HfSi3O8 (C2/m, no. 12), [010]–[100] shear strain: +1.5% | DFT-PBE | energy relative to the unstrained cell 1.107 meV/atom | shear stress 2.603 GPa
ZrGeO4 (Cmmm, no. 65) | DFT-PBE (remark: without LO-TO splitting) | highest zone-center phonon 756 cm⁻¹; vs experiment: ZrGeO4 (I41/a): highest zone-centre phonon = 802 cm⁻¹ (powder, Raman spectroscopy)
ordered In0.8Al0.2P0.8As0.2 (Imm2, no. 44) | MACE-MPA-0 (machine-learned potential) (remark: without LO-TO splitting) | highest zone-center phonon 382 cm⁻¹
Fe4GeSi3 (R3), +3% biaxial strain in the (0001) plane | MACE-MPA-0 (machine-learned potential) | energy relative to the unstrained cell 21.42 meV/atom | mean in-plane stress, positive in tension 9.421 GPa